DFT results

wurtzite boron monoarsenide (P63mc) by PBEsol → calculated band gap 1.01 eV [expt.: BAs (zincblende, F-43m): band gap 1.82 eV]
Ge2Sb2Te5 (Cm), +1% biaxial strain in the (001) plane by PBEsol → distance from Ge to its farthest first-shell neighbor 3.180 Å, ε⊥ (normal to the (001) plane) -0.449 %
SnSi5 (I-4m2), same cell size and shape as GeSi5 by LDA (remark: doubtful: the gap is so narrow that the bands may be crossed or inverted) → calculated smallest direct gap 0.046 eV
ordered Mg0.5Zn0.5S (P4/mmm) by PBEsol (remark: doubtful) → density of electronic states g(E) within roughly 0.2 eV on either side of the Fermi level 0.044 states/eV per atom
TiAu4 (I4/m) by SCAN → mean atomic volume 16.5 A^3/atom
manganese distannide (I4/mcm) by PBEsol → length of lattice vector a 6.506 Å, length of lattice vector c 5.318 Å, density ρ 8.627 g/cm^3, average nearest-neighbour interatomic distance 2.734 Å [expt.: a = 6.66, c = 5.44 Å (CuAl2 type, X-ray diffraction)]
AuCu3-type YSn3 (Pm-3m) by LDA → Poisson's ratio νH in the Hill approximation 0.355, vL (polycrystal) 3.602 km s⁻¹, shear sound speed (polycrystalline) 1.706 km s⁻¹, Debye temperature derived from elastic moduli 197.3 K [expt.: Debye temperature 210 K (calorimetric)]
In2Ni3Sn2 (C2/m) by PBE → density ρ 8.161 g/cm^3, average nearest-neighbour interatomic distance 2.614 Å, length of lattice vector a 5.321 Å, b 3.476 Å, length of lattice vector c 14.19 Å, β (conventional cell) 93.92 °